Computed values

SiPdGe in No. 189 by HSE06 hybrid DFT → theoretical band gap 0.00 eV
perovskite SrGeO<sub>3</sub>, at 10 GPa by TPSSh → theoretical band gap 2.10 eV [experiment: SrGeO3 (cubic perovskite, Pm-3m) at ambient pressure: band gap 2.7 eV]
Sc<sub>2</sub>InYN<sub>4</sub> in No. 99 by GW (G0W0 from r²SCAN) → theoretical band gap 1.31 eV
CsRbTeF<sub>6</sub> in No. 143 by HSE06 hybrid DFT → theoretical band gap 6.27 eV
MgYPdAg in No. 160, on the lattice of MgLaPdAg by HSE06 hybrid DFT → theoretical band gap 0.00 eV
SnIn<sub>2</sub>S<sub>2</sub>Te<sub>2</sub> in No. 160 by r2SCAN meta-GGA → theoretical band gap 0.00 eV
La<sub>4</sub>TeSe<sub>3</sub>S<sub>2</sub> in No. 6 by DSH → theoretical band gap 2.63 eV
La<sub>2</sub>CuZnSi<sub>2</sub> in No. 38 by HSE06 hybrid DFT → theoretical band gap 0.00 eV
RbKLi2Se2 in P4mm, -3% biaxial strain in the (110) plane by HSE06 hybrid DFT → theoretical band gap 3.51 eV
Au<sub>6</sub>InSn in No. 225 by HSE06 hybrid DFT → theoretical band gap 0.00 eV
KLi<sub>2</sub>Sb in No. 38 by HSE06 hybrid DFT → theoretical band gap 1.19 eV
Nb<sub>2</sub>S<sub>5</sub> in No. 11 by evGW0@r²SCAN → theoretical band gap 1.32 eV
gamma′-Ni<sub>3</sub>Al in No. 221, +1.6% biaxial strain in the (001) plane, other dimensions held by optB86b-vdW+SOC → theoretical band gap 0.00 eV [experiment: unstrained Ni3Al (Cu3Au type, Pm-3m): band gap 0 eV (a metal, no gap)]
Ga<sub>3</sub>AlP<sub>2</sub>Sb<sub>2</sub> in No. 160, on the lattice of Ga3AlP2As2 by SG4 → theoretical band gap 0.00 eV
LiBaBi in No. 129 by MS2 → theoretical band gap 0.19 eV
WSSe in No. 187, +1.2% shear strain between [1-100] and [0001] by HSE06+D3 → theoretical band gap 1.30 eV [experiment: WSSe (P3m1): optical gap 1.84 eV (film, 1 layer, photoluminescence band centre)]
LaNiO<sub>2</sub> in No. 123, -2.4% biaxial strain in the (001) plane, other dimensions held by GGA-PBEsol → theoretical band gap 0.00 eV
GaZrN<sub>2</sub> in No. 12 by DFT-LDA → theoretical band gap 0.00 eV
Pb<sub>2</sub>SSe in No. 12, -3% biaxial strain in the (001) plane by HSE06 hybrid DFT → theoretical band gap 0.20 eV [experiment: unstrained PbS0.5Se0.5 (alloy, Fm-3m): band gap 0.33 eV (300 K)]
Ti<sub>3</sub>TaNb<sub>2</sub>Mn<sub>3</sub>Ru<sub>3</sub> in No. 35 by HSE06 hybrid DFT → theoretical band gap 0.00 eV
monoclinic ZrMo<sub>2</sub>O<sub>8</sub> in No. 15, +2% uniaxial strain along [100] by GW (G0W0 from r²SCAN) → theoretical band gap 4.57 eV
NbMoSeTe3 in P3m1, -1.5% biaxial strain in the (0001) plane by rVV10 → theoretical band gap 0.00 eV
Ge3SSe5 in P3m1 by r²SCAN+D3(BJ) (remark: doubtful: the gap is so narrow that the bands may be crossed or inverted) → theoretical band gap 0.02 eV
MgLuZn in P-62m by HISS (remark: doubtful: it relaxed to a cell whose proportions differ from the given one's by over 8%) → theoretical band gap 0.00 eV
TiSnTaSe<sub>6</sub> in No. 156 by vdW-DF-C09 → theoretical band gap 0.00 eV
BaZnO<sub>2</sub> in No. 63 by r²SCANh → theoretical band gap 3.68 eV
SrRh<sub>2</sub>B<sub>2</sub>N in No. 139, at 5 GPa by HSE06 hybrid DFT → theoretical band gap 0.00 eV
PdNiTe<sub>4</sub> in No. 10 by DFT-LDA → theoretical band gap 0.00 eV
NbW in No. 129 by MS1 → theoretical band gap 0.00 eV
Mn<sub>3</sub>Ir in No. 221 by MN12-SX → theoretical band gap 0.00 eV [experiment: band gap 0 eV (L12 (AuCu3 type), metallic, no gap)]
In<sub>2</sub>SnBi<sub>2</sub> in No. 12, +1% biaxial strain in the (100) plane, other dimensions held by GGA-PBEsol → theoretical band gap 0.00 eV
NbC in No. 63, on the lattice of NbB by HSE06 hybrid DFT → theoretical band gap 0.00 eV [experiment: unstrained NbC (phase not stated): band gap 0 eV (a metal, no gap)]